{"compound": "Mg2Al3InS8", "space_group": "R-3m", "method": "PBE", "E_form [eV per atom]": -1.1}
{"compound": "In8 S1 Se5 Te2", "space_group": "Pm", "system": "ultrathin sheet, 1 layer thick", "method": "PBE0@PBE", "IP [eV]": 6.7}
{"compound": "zinc-blende GaN", "space_group": "F-43m", "system": "(110)-oriented surface, 11.3 Å slab", "method": "BLYP", "remark": "doubtful: it includes the strain energy of another functional's geometry", "γ_surf [J m⁻²]": 1.5}
{"compound": "Ge2 Mo1 Si2 W1", "space_group": "Amm2", "system": "(010)-oriented surface, 4.6 Å slab", "method": "PBE", "workfunction [eV]": 4.4}
{"compound": "Ni1 Pt1 Si2", "space_group": "Pmc21", "system": "(010)-oriented surface, 5.8 Å slab", "method": "PBEsol", "workfunction [eV]": 4.8}
{"compound": "ramsdellite MnO2", "space_group": "Pnma", "system": "(001) surface, 9.2 Å film", "method": "PBEsol", "remark": "not the ground state", "EA [eV]": 6.2, "measured": "MnO2 (β, P42/mnm): electron affinity = 5.29 eV (pyrolytic, high vacuum after heat treatment)"}
{"compound": "Mo1 S4 Se2 W2", "system": "neutral Se-on-W antisite (Se(W)) (next to 4 S and 2 Se) in a sheet, calculated in a cell of 27 atoms", "method": "PW91", "remark": "doubtful", "EA [eV]": 5.2}
{"compound": "zinc-blende SiGe", "space_group": "F-43m", "system": "(110)-oriented surface, H-terminated 4.0 Å slab", "method": "PBE", "calculated band-gap energy [eV]": 2.2, "measured": "Si0.5Ge0.5 (alloy, amorphous): optical gap = 1.45 eV (film, hydrogenated a-Si,Ge:H, about 50 at.% Ge, glow discharge, Tauc plot)"}
{"compound": "Ga2 In5 N7", "space_group": "R3m", "method": "PBEsol", "E_form [eV per atom]": -0.1}
{"compound": "S5 Se1 Ti3", "space_group": "P3m1", "system": "Br substitutional on S (Br(S)) (site 2 of 5), 1 in every 20 substituted", "method": "PBE+D2", "electronic density of states near the Fermi level (within about 0.4 eV) [states/eV per atom]": 0.287}
{"compound": "Nb1 Si8 Ti4 Zr3", "space_group": "Pmm2", "method": "PBE", "volume [Å³ per atom]": 16}
{"compound": "Al1 Ga2 In1 O6", "space_group": "R3", "method": "PBEsol", "density ρ [g/cm³]": 6.183, "average nearest-neighbour interatomic distance [Å]": 1.936, "unit-cell edge length a [Å]": 5.074, "lattice parameter c [Å]": 13.63, "average distance from In to its 6 nearest neighbors [Å]": 2.172, "average distance from Al to its 6 nearest neighbors [Å]": 1.932}
{"compound": "C2 Tl1 V1", "space_group": "R3m", "system": "(11-20)-oriented surface, 5.2 Å slab", "method": "PET-OMAD-S (machine-learned potential)", "γ_surf [J m⁻²]": 1.4}
{"compound": "BeAgGaS3", "space_group": "P-1", "method": "PBE", "hole effective mass m_h* harmonically averaged over directions [mₑ]": 1.422}
{"compound": "TiSTe", "space_group": "P3m1", "method": "rVV10", "average v_F [10⁵ m/s]": 2.523}
{"compound": "Mo1 Nb3 O6", "space_group": "R3", "method": "PBEsol", "density ρ [g/cm³]": 7.043, "average nearest-neighbour interatomic distance [Å]": 2.082, "unit-cell edge length a [Å]": 4.851, "lattice parameter c [Å]": 16.33, "average distance from Nb to its 6 nearest neighbors [Å]": 2.112}
{"compound": "S1 Se1 W1", "space_group": "Pm", "system": "neutral W vacancy defect (v(W)) (site 2 of 4), calculated in a cell of 24 atoms", "method": "PBE+D3(BJ)", "average outward breathing displacement of the defect's nearest neighbours [Å]": -0.010, "greatest distance moved by any host atom [Å]": 0.477}
{"compound": "Al1 Bi2 Mn1 O6", "space_group": "R3", "method": "HSEsol", "largest local spin magnetic moment μ_spin [μ_B]": 3.444}
{"compound": "Mo1 N1", "space_group": "P63/mmc", "system": "neutral interstitial C (C(i)), calculated in a cell of 32 atoms", "method": "PBE", "electronic density of states near the Fermi level (within about 0.4 eV) [states/eV per atom]": 0.413}
{"compound": "Mo1 Pt2", "system": "(001)-oriented film, thickness ≈ 12 Å, Ni substituted for the outermost Pt", "method": "r²SCAN+rVV10", "electronic density of states near the Fermi level (within about 0.2 eV) [states/eV per atom]": 1.001}
{"compound": "Hf1 S1 Se1", "space_group": "P21/m", "system": "ultrathin sheet, 1 layer thick", "method": "LDA", "calculated minimum direct band gap [eV]": 0.794}
{"compound": "Ge1 Si1 Sn1", "space_group": "P3m1", "system": "Ga substitutional on Sn (Ga(Sn)) (next to 3 Ge and 1 Si), 12.5% Ga-doped", "method": "LDA", "electronic density of states near the Fermi level (within about 0.4 eV) [states/eV per atom]": 0.113}
{"compound": "4H-SnS2", "system": "ultrathin sheet, 4L", "method": "PBEsol+D3(BJ)", "remark": "doubtful", "EA [eV]": 5.5, "measured": "SnS2 (P-3m1): electron affinity = 4.2 eV"}
{"compound": "Ag1 Al2 Co1", "space_group": "P4/mmm", "method": "PBEsol", "electronic density of states near the Fermi level (within about 0.2 eV) [states/eV per atom]": 0.350, "spin polarisation near the Fermi level [%]": 4.08, "largest local spin magnetic moment μ_spin [μ_B]": 0.503}
{"compound": "Al2 Ga1 S1 Se2", "system": "ultrathin sheet", "method": "LDA", "EA [eV]": 3.9}
{"compound": "Fe2 Se1 Te1", "space_group": "Pmmn", "system": "(100)-oriented surface, 3.9 Å slab", "method": "LDA", "magnetic moment per atom [μ_B/atom]": 0.5}
{"compound": "NaAuPb", "space_group": "Fmmm", "system": "(110) surface, 4.9 Å film", "method": "PBEsol", "workfunction [eV]": 3.5}
{"compound": "Cu1 Ni1", "space_group": "Pm-3m", "method": "PET-OMat-S (machine-learned potential)", "E_form [eV per atom]": 0.1}
{"compound": "Cu4 Ga3 In1 O8", "space_group": "P2/m", "system": "neutral Cu vacancy defect (v(Cu)) (site 1 of 2), calculated in a cell of 32 atoms", "method": "r2SCAN", "remark": "doubtful", "calculated largest energy gap near the Fermi level [eV]": 1.159}
{"compound": "B6 Eu1", "space_group": "Pm-3m", "method": "PBE+D3(BJ)+U", "magnetic moment per atom [μ_B/atom]": 1.0, "measured": "net moment = 1 μB/atom"}
{"compound": "Hf1 O4 Ti1", "space_group": "P2/c", "method": "SevenNet-0 (machine-learned potential)", "E_form [eV per atom]": -3.3, "measured": "Hf1 O4 Ti1 (orthorhombic alpha-PbO2 type, disordered, Pbcn): formation enthalpy = -2034 kJ/mol (powder, 298 K, oxide-melt solution calorimetry with tabulated oxide enthalpies)"}
{"compound": "BiSb3STeSe4", "space_group": "Cm", "method": "r²SCAN+D3(BJ)", "remark": "doubtful: it includes the strain energy of another functional's geometry", "mixing energy relative to BiSb3STe5 and BiSb3SSe5 in the Cm structure [meV atom⁻¹]": -2.934}